Simulation summary

monoclinic ordered Hf0.5Ti0.5GeSi (C2), (100) surface plane, film 4.3 angstroms in thickness by PBEsol → DOS within ~0.2 eV of EF 0.618 states/eV per atom
tetragonal CoCuAl2 (P4/mmm), (110) surface plane, film 4.0 angstroms in thickness by PBEsol → surface energy σ 1.9 J/m2
TiTaAlC (P-3m1), (11-20) surface, 4.6 Å film by PBE → surface energy σ 2.6 J/m2
Ti2TaNbRu4 (P4/mmm), Hf substituting for Ti (site 1 of 2), 25% Hf by PBE (remark: doubtful) → DOS within ~0.4 eV of EF 0.854 states/eV per atom
gray As (R-3m) by LDA → highest Gamma-point phonon wavenumber of the calculated cell 251.1 cm^-1
TiP-type ZrAs (P63/mmc), Pb substituting for As (site 2 of 2), 1 in 16 by PBE → length of lattice vector a 3.855 angstrom, c-axis lattice parameter 13.01 angstrom, ⟨dNN⟩ (dopant site, 6-fold coordination) 2.949 angstrom, volume change per atom 1.534 %
alpha-GeS by HSE06 → theoretical lowest direct bandgap 1.824 eV [experiment: smallest direct gap = 1.59 eV (single crystal, 295 K, photoreflectance)]
Na4SnS4 (P-421c) by SevenNet-l3i5+D3(BJ) (machine-learned potential) → mean atomic volume 23 A^3/atom